First-principles data

formula	space group	case	theory	remark	result	lab value
Nb$_{8}$Ga	I4/mmm, #139	-	DFT-PBEsol	-	volume 17.2 Å³ per atom	-
LaSnO$_{2}$Br	I4mm, #107	-	MACE-MPA-0 (machine-learned potential)	-	volume 20.9 Å³ per atom	-
Y$_{4}$Ag$_{2}$ZnGa	R$\bar{3}$m, #166	+1.12% shear strain between [1-100] and [11-20]	hybrid DFT (HSE06)	-	calculated band gap 0.00 eV	-
ordered In$_{0.5}$Ga$_{2.5}$BP$_{4}$	R3m, #160	-	GFN1-xTB (tight binding)	-	volume 20.2 Å³ per atom	-
Co$_{4}$NiCu	P$\bar{6}$, #174	-	DFT (r2SCAN)	without LO-TO splitting	highest zone-center phonon 295 cm⁻¹	-
Zr$_{7}$W$_{6}$O$_{30}$	P3, #143	-	DFT (r2SCAN)	-	calculated band gap 0.00 eV	-
Hf$_{2}$FeIn	P4/mmm, #123	-	hybrid DFT (HSE06)	-	magnetic moment 0.21 μB per atom	-
InAl$_{5}$PSb$_{5}$	P3m1, #156	-	PBEsol0	-	calculated band gap 1.11 eV	-
C$_{18}$H$_{8}$N$_{4}$O$_{2}$	C2/m, #12	-	rVV10	-	volume 9.6 Å³ per atom	volume = 10.04 Å³/atom (296 K, diffraction)
Ag3NbS3Se	R3m	-	hybrid DFT (HSE06)	-	calculated band gap 2.50 eV	-
Co$_{6}$Ge$_{5}$Al	Cmmm, #65	-	hybrid DFT (HSE06)	-	calculated band gap 0.00 eV	-
Pb$_{3}$CdSSe$_{3}$	Cm, #8	-	hybrid DFT (HSE06)	-	bulk modulus 49 GPa	-